Calculations on C4H10Se (P1) with rVV10 yield a hole mass (harmonic mean over directions) of 4.894 m_e.

Calculations on Fe2TlTe3 (Cmcm) (↑↓↑↓ spin order) with AM05 yield a magnetic moment of 0.00 μB per atom.

Calculations on Ru2Ni (Cmcm) with HSE06 yield a density of states within about 0.2 eV of the Fermi level of 0.745 states/eV per atom, a shear modulus (Hill average) of 150.4 GPa, a Young's modulus (Hill average) of 387.6 GPa, a Poisson's ratio (Hill average) of 0.288, a longitudinal speed of sound in a polycrystal of 6.585 km/s and a transverse speed of sound in a polycrystal of 3.591 km/s.

Calculations on BaSrTi2O6 (Fm-3m) with r²SCAN (remark: doubtful) yield a hole mass (harmonic mean over directions) of 1.175 m_e.

With PBEsol, we obtain for Fe13Ni (Amm2) (remark: doubtful) a formation energy of -0.01 eV per atom.

With PBEsol+D3, we obtain for P4SeO7 (P-1) a calculated smallest direct gap of 3.321 eV.

Calculations on VS3 (Cmcm) with vdW-DF-C09 (remark: not the ground state; doubtful: a missing or small moment may come from starting with too little spin, or none) yield a density of states within about 0.2 eV of the Fermi level of 0.545 states/eV per atom.

Calculations on Cu2CrS4 (I-42m) with r2SCAN+rVV10 yield a volume of 19.3 Å³ per atom.

With PBEsol, we obtain for Pb4MgSeTe4 (I4/mmm) an extinction coefficient at 193 nm of 1.797.

Calculations on a sheet of Ge2S3Se (on the lattice of Sn2S3Se) with r²SCAN yield an electron affinity of 6.05 eV.

With HSE06, we obtain for InGeSb (Cm) (lattice parameters set to InSnSb values) a calculated band gap of 0.00 eV.

With PET-OMAD-S (machine-learned potential), we obtain for Nb3Ru (Pm-3n) (+0.5% [111] uniaxial strain) a volume of 16.7 Å³ per atom.

With r²SCAN, we obtain for Ba2CoSeO6 (Fm-3m) a calculated band gap of 0.00 eV.

With MACE-MPA-0 (machine-learned potential), we obtain for HfTi2B4 (Immm) (remark: without LO-TO splitting) a highest zone-center phonon of 692 cm⁻¹.

Calculations on Ir7Cd (Fm-3m) (lattice parameters set to Ir7Ga values) with PBEsol yield a calculated band gap of 0.00 eV.

Calculations on anti-CdCl2-type Cs2O (R-3m) (biaxially strained by +1.5% in the (0001) plane) with PBEsol yield a static dielectric constant of 11.7.

With GFN1-xTB (tight binding), we obtain for rutile TiO2 (P42/mnm) an energy relative to the P63/mmc structure of -131.4 meV/atom.

In experiments on unstrained Ag3PS4 (Pmn21), the volume is 21.32 Å³/atom (diffraction). With r²SCAN, we obtain for Ag3PS4 (Pmn21) (-1.2% [010] uniaxial strain) a volume of 21.4 Å³ per atom.

In the lab, unstrained Co (Fm-3m) shows a volume of 11.13 Å³/atom (diffraction). Calculations on Co (P4132) (biaxially strained by -1.5% in the (110) plane) with PBEsol yield a volume of 10.4 Å³ per atom.

With sX-LDA, we obtain for C5H7F2N5 (Pnma) (remark: doubtful) an electron effective mass of 4.89 electron masses.

Calculations on TaNb2Ni2Al7 (Cm) with MACE-MPA-0 (machine-learned potential) yield a volume of 15.1 Å³ per atom.

With PET-OMat-S (machine-learned potential), we obtain for ZnTlGaSe2Te2 (C2) a shear modulus (Hill average) of 15.50 GPa, a Young's modulus (Hill average) of 38.87 GPa, a Poisson's ratio (Hill average) of 0.254, a longitudinal speed of sound in a polycrystal of 2.859 km/s, a transverse speed of sound in a polycrystal of 1.641 km/s and an elastic Debye temperature of 172.7 K.

Calculations on MgNi4Ga3 (R-3m) with PET-OMat-S (machine-learned potential) yield a bulk modulus of 132 GPa.

Calculations on NaSnCl3 (Cm) with PBEsol (remark: doubtful) yield a hole mass (harmonic mean over directions) of 1.164 m_e.

Experiment gives CrSiTe3 (R-3) a saturation moment per atom of 0.572 μB (single crystal, 2 K, SQUID magnetometry). With r2SCAN+rVV10, we obtain for CrSiTe3 (R-3) a magnetic moment of 0.60 μB per atom.

Calculations on TaNb3Co4P4 (Pm) (shear strain of +6.75% between the [100] and [001] directions) with LDA (remark: doubtful: the average over energy may be far from the value at the Fermi level itself, and can even change the other way) yield a density of states within about 0.4 eV of the Fermi level of 0.700 states/eV per atom.

With LDA+U, we obtain for Y3Co2Zn (P4/mmm) a density of states within about 0.2 eV of the Fermi level of 0.749 states/eV per atom, a spin polarisation near the Fermi level of -0.75 % and a largest spin moment on one atom of 0.130 μB.

Calculations on Cr7Pb (I4/mmm) (lattice parameters set to Cr7Ga values) with r²SCAN (remark: doubtful) yield a density of states within about 0.2 eV of the Fermi level of 0.488 states/eV per atom, a spin polarisation near the Fermi level of -82.08 %, a shear modulus (Hill average) of 108.3 GPa, a Young's modulus (Hill average) of 255.4 GPa, an elastic constant C11 of 263.1 GPa and an elastic constant C12 of 34.04 GPa.

With PET-OMAD-S (machine-learned potential), we obtain for Ag2SnSSe2 (Cmc21) a volume of 25.7 Å³ per atom.

Calculations on Ti3Co5Al2 (P4/mmm) with MGGAC yield a magnetic moment of 0.33 μB per atom.

Calculations on USn (R-3m) with r²SCAN yield a density of states within about 0.2 eV of the Fermi level of 1.291 states/eV per atom, a mean Fermi velocity of 3.454 10⁵ m/s, a spin polarisation near the Fermi level of 64.38 % and a largest spin moment on one atom of 2.122 μB.

Calculations on Ba2NiO2F2 (I4/mmm) with optB88-vdW yield a density of states within about 0.2 eV of the Fermi level of 0.479 states/eV per atom, a spin polarisation near the Fermi level of -77.99 % and a largest spin moment on one atom of 0.877 μB.